Calculated properties

BeZnSe₂ (space group No. 33) | MACE-MPA-0 (machine-learned potential) | volume 20.5 Å³ per atom
TaB2 (space group Pmmn) | RPA@r2SCAN | formation energy -0.31 eV per atom [experimental value: TaB2 (P6/mmm): formation enthalpy = -0.726 eV/atom]
NaIrTe₂ (space group No. 194), (0001)-plane biaxial strain: +0.75% | PBE0 | computed smallest direct gap 1.873 eV | energy relative to the unstrained cell 1.262 meV/atom | mean in-plane stress, positive in tension 1.040 GPa
AuGa₂ (space group No. 72) | MACE-MPA-0 (machine-learned potential) | volume 18.8 Å³ per atom [experimental value: AuGa2 (Fm-3m): volume = 18.57 Å³/atom (diffraction)]
AgIn2SbS2 (space group I-4m2) | DFT (PBEsol) | mean lattice thermal conductivity at 300 K 1.558 W/(m K) | lattice thermal conductivity across the c axis at 300 K 1.931 W/(m K) | mean lattice thermal conductivity at 300 K with a single isotope of each element 1.560 W/(m K) | lowest optical phonon at the zone centre (negative if imaginary) 32.36 cm⁻¹
ordered Ge₀.₈₇₅Si₀.₁₂₅ (space group No. 8), +6.75% [100]/[010] shear strain | hybrid DFT (HSE06) | computed smallest direct gap 0.603 eV | energy relative to the unstrained cell 15.39 meV/atom | shear stress 3.231 GPa
InGaSTe₂ (space group No. 9) | DFT (LDA) (remark: doubtful: it includes the strain energy of another functional's geometry) | energy of mixing from Ga2STe2 and In2STe2 in the Cc structure 2.385 meV/atom
β-germanium(IV) nitride (space group No. 176), -3% (10-10) biaxial strain, out-of-plane dimension fixed | DFT (r2SCAN) | lowest optical phonon at the zone centre (negative if imaginary) 107.8 cm⁻¹ | mean electronic relative permittivity 4.587 | long-wavelength refractive index (mean over directions) 2.142 [experimental value: unstrained Ge3N4 (Fd-3m): refractive index = 2.4 (Brillouin scattering combined with laser ultrasonics)]
SnGe₅S₂Te₄ (space group No. 8), uniaxial strain ε = +2% along [100] | hybrid DFT (HSE06) | computed band gap 0.61 eV
Sn₂Pb₃Se₂Te₃ (space group No. 160) | DFT (r2SCAN) (remark: doubtful) | hole mass (harmonic mean over directions) 0.098 m_e
PS2 (space group C2) | DFT (LDA) (remark: doubtful: it relaxed to a cell whose proportions differ from the given one's by over 8%) | volume 19.7 Å³ per atom
Ti₃W₂Al (space group No. 123) | DFT (PBEsol) | lowest optical phonon at the zone centre (negative if imaginary) 96.45 cm⁻¹ | resistivity from phonons at 300 K (in the basal plane) 18.81 μΩ cm | resistivity from phonons at 300 K (along c) 104.3 μΩ cm | electron-phonon coupling constant λ 0.698 | electrons' mean free path at 300 K 3.491 nm